Volume, by material and method

LiBeN2H5F4 (Pna21). Calculations give 8.37 Å³/atom with DFT-r2SCAN. Measurements give 8.61 Å³/atom (diffraction) and 8.53 Å³/atom (diffraction).

monoclinic Se (P21/c). Calculations give 27.27 Å³/atom with DFT (LDA), 30.47 Å³/atom with r2SCAN+D3(BJ) and 31.33 Å³/atom with MACE-MPA-0+D3(BJ) (machine-learned potential). Experiment gives 29.81 Å³/atom (299 K, diffraction) and 28.47 Å³/atom (173 K, diffraction).

EuC10 (Im-3). Calculations give 9.86 Å³/atom with DFT-r2SCAN. Measurements give 9.89 Å³/atom (diffraction), 10.00 Å³/atom (diffraction) and 9.94 Å³/atom (diffraction).

C22H18N2O2S4 (P21/c). Calculations give 10.94 Å³/atom with HSE06+D3(BJ), 10.07 Å³/atom with DFT (LDA) and 10.84 Å³/atom with rVV10. Experiment gives 11.51 Å³/atom (298 K, diffraction).

Cs3Gd(PO4)2 (P21). Calculations give 19.49 Å³/atom with DFT-r2SCAN. Experiment gives 19.30 Å³/atom (296 K, diffraction).

CoH4C6O3 (P-1). Calculations give 11.38 Å³/atom with r2SCAN+rVV10. Experiment gives 12.34 Å³/atom (150 K, diffraction).

ZnS (P63mc). Calculations give 19.55 Å³/atom with DFT-r2SCAN, 19.92 Å³/atom with DFT-HSE06 and 19.21 Å³/atom with DFT-PBEsol. In the lab it is 19.78 Å³/atom (16-layer polytype, diffraction).

EuPdH3 (Pm-3m). Calculations give 10.88 Å³/atom with DFT-r2SCAN and 11.02 Å³/atom with DFT-PBE. In the lab it is 10.98 Å³/atom (diffraction).

C14H8Se2 (P21/c). Calculations give 11.4 Å³/atom with r2SCAN+rVV10, 11.43 Å³/atom with HSE06+D3(BJ) and 10.88 Å³/atom with PET-OMAD-S+D3(BJ) (machine-learned potential). In the lab it is 12.07 Å³/atom (298 K, diffraction).

Cs3NpO2Cl4 (C2/c). Calculations give 31.31 Å³/atom with r2SCAN+rVV10 and 32.66 Å³/atom with r2SCAN+U. Experiment gives 32.08 Å³/atom (diffraction) and 31.91 Å³/atom (diffraction).

SmBS3 (Pna21). Calculations give 19.91 Å³/atom with DFT-r2SCAN and 20.07 Å³/atom with DFT-PBE. Experiment gives 19.53 Å³/atom (298 K, diffraction).

CsNO3-II. Calculations give 19.13 Å³/atom with DFT-PBE, 15.61 Å³/atom with DFT (LDA) and 17.56 Å³/atom with DFT-r2SCAN. In the lab it is 18.00 Å³/atom (diffraction) and 17.70 Å³/atom (diffraction).

Ni(NH3)2C2O4 (C2/c). Calculations give 9.81 Å³/atom with r2SCAN+rVV10 and 9.87 Å³/atom with r2SCAN+U+rVV10. Measurements give 10.17 Å³/atom (293 K, diffraction).

Mn13Al4Sb2Si2O28 (C2/m). Calculations give 11.66 Å³/atom with r2SCAN+U. Measurements give 11.74 Å³/atom (diffraction).

KSmP2S7 (P21/c). Calculations give 24.81 Å³/atom with DFT-r2SCAN. Measurements give 24.03 Å³/atom (diffraction).

columbite-type CaNb2O6. Calculations give 12.61 Å³/atom with DFT-HSE06, 13 Å³/atom with DFT-PBE and 12.43 Å³/atom with DFT-PBEsol. In the lab it is 12.41 Å³/atom (diffraction).